DFT results

[DFT (PBE)] Co2VO5 (P-1): volume = 9.4 Å³/atom
[r2SCAN+U] F₆K₂LiMn (C2/m) (remark: the magnetic order is undecided): total magnetic moment per atom = 0.40 μB per atom
[r2SCAN meta-GGA] Ca2BiIrO6 (R-3): heat of formation = -1.89 eV per atom
[r2SCAN+D4] (H3O)H3SCl2 (Pm): heat of formation = -0.64 eV per atom
[r2SCAN+U] AlCrO₆Ta (P4₂nm): total magnetic moment per atom = 0.22 μB per atom
[r2SCAN meta-GGA] BaLu₂O₅Zn (I4/mcm): total magnetic moment per atom = 0.00 μB per atom
[r2SCAN+rVV10] Be₂Mn₂S₅Zn (P3m1): total magnetic moment per atom = 0.00 μB per atom
[r2SCAN meta-GGA] potassium trifluoroferrate(II) (C2/m): volume = 14.3 Å³/atom [expt.: KFeF3 (Pm-3m): volume 13.98 Å³/atom (diffraction)]
[r2SCAN meta-GGA] CoNiO₂ (R3̄m): volume = 9.2 Å³/atom
[DFT (PBE)] Ga₅Rh₉ (C2/m): mass density = 10.71 g/cc, cohesive energy per atom = 5.10 eV per atom, Fermi-level density of states = 0.68 per eV per atom
[r2SCAN meta-GGA] AuIn₂Li (Cmcm): total magnetic moment per atom = 0.00 μB per atom
[vdW-DF-cx] AgCaFTe (P4/nmm): mass density = 6.04 g/cc, E_hull (compound itself excluded from the hull) = 29 meV per atom